TASK run on Sb4S2TeSeCl4 (Cm) finished: hole mass (harmonic mean over directions) = 1.480 m_e
r2SCAN+D3(BJ) run on C₁₆H₁₁BrO (P2₁/c), pressure: 1.5 GPa (remark: doubtful) finished: mean electron effective mass = 5.41 electron masses
revTPSS run on B7Bi3As2Sb2 (R3m) finished: calculated smallest direct gap = 0.183 eV
optB88-vdW run on Ti₂AlN (P6₃/mmc) finished: density of states within about 0.2 eV of the Fermi level = 0.464 states/eV per atom
PBEsol run on ordered ScSe₀.₂S₀.₈ (R3̄m) finished: bulk modulus = 106 GPa
EAM (force field) run on Ta₂FeCo₂ (Immm) (remark: doubtful: it relaxed to a cell whose proportions differ from the given one's by over 8%) finished: shear modulus (Hill average) = 64.14 GPa, Young's modulus (Hill average) = 176.2 GPa, Poisson's ratio (Hill average) = 0.373, longitudinal speed of sound in a polycrystal = 4.947 km/s, transverse speed of sound in a polycrystal = 2.223 km/s, elastic Debye temperature = 311.9 K
r2SCAN+D3(BJ) run on C₂H₄O₂SSe (Pc), -1% strain applied along the [010] axis finished: volume = 11 Å³ per atom [experiment: unstrained C2H4O2SSe (Pc): volume 11.87 Å³/atom (173 K, diffraction)]
HSE06 run on ScCa₂TaO₆ (Fm3̄m), at the lattice parameters of ScPb₂TaO₆ finished: mean distance to the nearest neighbour = 2.170 Å, mean distance from the Ca site to its 12 nearest neighbours = 2.875 Å